Simulation summary

[HSE06] wolframite-type GaTaO₄, carbon on the oxygen site (next to 2 Ga and 1 Ta), 1 in 16: calculated widest gap in the density of states around EF = 3.237 eV, calculated energy separation between the highest filled and lowest empty states = 3.237 eV; vs measured: undoped GaTaO4 (P2/c): band gap = 4.61 eV (powder, diffuse reflectance)
[r2SCAN-L] TaPt₄ in No. 87: enthalpy of formation = -0.54 eV per atom
[PBEsol] (110) PtGaAl₄ surface in No. 141, 10.5 Å film: surface formation energy = 1.34 J/m^2
[HISS+SOC] (010) Rb₂CdSbH surface in No. 11, 9.4 Å film: EA = 1.49 eV
[PBEsol] Sn₂Ge₃Si₇ in No. 6, neutral silicon-on-tin antisite (next to 4 Si), 24-atom cell, from the pure elements: ΔEf = -0.29 eV
[MACE-MPA-0 (machine-learned potential)] TiRu4Ge3 in I4/mmm, (100) surface, 4.2 Å film: surface formation energy = 1.55 J/m^2
[r2SCAN] Pd₂B in No. 58: lattice parameter a = 4.712 Å, cell length b = 5.135 Å, lattice parameter c = 3.146 Å; vs measured: a = 4.692, b = 5.127, c = 3.11 Å (diffraction, on the paper's own axes)
[PBEsol] Ti2GaSi3 in Amm2, (010) surface, 5.3 Å film: E_vac − EF = 4.44 eV
[PBEsol] (111) Y₂Ni₆B surface in No. 225, 17.8 Å film: E_vac − EF = 3.91 eV
[HSE06] Ag₂Cr₂SnS₆ in No. 12: magnetic moment = 0.55 μB/atom
[BEEF-vdW] TaPtS₂Se₂ in No. 8, two-dimensional crystal, 1 layer: near-Fermi-level density of states (DOS, window half-width ≈ 0.2 eV) = 0.698 states/eV per atom
[vdW-DF3-opt1] (010) CaPb₂Te₃ surface in No. 71, 12.8 Å film (remark: doubtful: it includes the strain energy of another functional's geometry): surface formation energy = 0.34 J/m^2
[r2SCAN] (112̄0) Co₃Cu₂Al₂ surface in No. 160, 6.5 Å film: surface formation energy = 1.57 J/m^2
[optPBE-vdW] CdZnO2 in Pna21, (100) surface, 8.8 Å film: E_vac − E_VBM = 5.66 eV
[r2SCAN] Zr₂InGa₂ in No. 127, neutral vacant zirconium site, 30-atom cell: near-Fermi-level density of states (DOS, window half-width ≈ 0.4 eV) = 0.409 states/eV per atom
[r2SCAN] Ru₃Cu₂Al₅ in No. 10: density = 7.147 g/cm³, mean nearest-neighbor separation = 2.547 Å, lattice parameter a = 6.490 Å, cell length b = 3.049 Å, lattice parameter c = 6.643 Å, β angle of the conventional unit cell = 92.53 °
[LDA] zinc-blende GaBi in F-43m: near-Fermi-level density of states (DOS, window half-width ≈ 0.4 eV) = 0.124 states/eV per atom
[rev-vdW-DF2] AuPd₂InSn₂, thin (101̄0)-oriented layer, about 12 Å thick (on the ordered crystal's own axes), with Bi for the outermost Sn: E_vac − EF = 4.32 eV
[optB86b-vdW] (010) CsRbIn₂O₂ surface in No. 8, 7.1 Å film (remark: doubtful: it includes the strain energy of another functional's geometry): surface formation energy = 0.32 J/m^2
[HSE06] YAgS2 in P212121, Br substituting for S (site 2 of 2), 1 in 16: calculated widest gap in the density of states around EF = 2.331 eV, calculated energy separation between the highest filled and lowest empty states = 0.000 eV
[r2SCAN] (101̄0) Pt₂AuSn₆ surface in No. 162, 5.8 Å film: E_vac − EF = 4.26 eV
[r2SCAN] ZnB2CrO6 in R-3, neutral B-on-Zn antisite, 40-atom cell: near-Fermi-level density of states (DOS, window half-width ≈ 0.4 eV) = 0.180 states/eV per atom, spin polarization near EF = 99.99 %, net spin magnetization integrated over the cell = 9 Bohr magnetons, maximum atom-resolved spin moment = 2.299 Bohr magnetons
[HSE06] Pb₃SSeTe in No. 12: lattice parameter a = 14.57 Å, cell length b = 4.408 Å, lattice parameter c = 12.42 Å, density = 7.914 g/cm³, mean nearest-neighbor separation = 3.024 Å, β angle of the conventional unit cell = 115.2 °
[PBEsol] Y₃ScRh₄Te₄ in No. 215: volume = 21.9 Å³/atom
[vdW-DF-cx] BaCa3Pd in Pm-3m, neutral B interstitial, 40-atom cell: near-Fermi-level density of states (DOS, window half-width ≈ 0.4 eV) = 0.888 states/eV per atom
[HSE06] SrSnO3 in P21/m: lattice parameter a = 6.259 Å, cell length b = 4.089 Å, lattice parameter c = 6.939 Å
[LDA] (110) Sc₂NiIn surface in No. 123, 11.2 Å film: near-Fermi-level density of states (DOS, window half-width ≈ 0.2 eV) = 0.812 states/eV per atom
[PBEsol] Mg2Sc6N in Fm-3m: lowest q = 0 optical phonon frequency ν_opt (minus sign if imaginary) = 62.08 cm^-1
[HSE06] IrPTe in No. 61: volume = 18.6 Å³/atom
[HSE06+D3] Y₂CI₂ in No. 166, two-dimensional crystal, 1 layer: EA = 4.41 eV
[r2SCAN] Ti₅Al₁₁ in No. 99, neutral titanium-on-aluminum antisite (site 1 of 7), 32-atom cell, Ti-rich: ΔEf = -0.28 eV
[r2SCAN] gamma-GaSe in No. 160, indium on the selenium site (site 2 of 2), 1 in 14: net spin magnetization integrated over the cell = 1 Bohr magnetons, maximum atom-resolved spin moment = 0.118 Bohr magnetons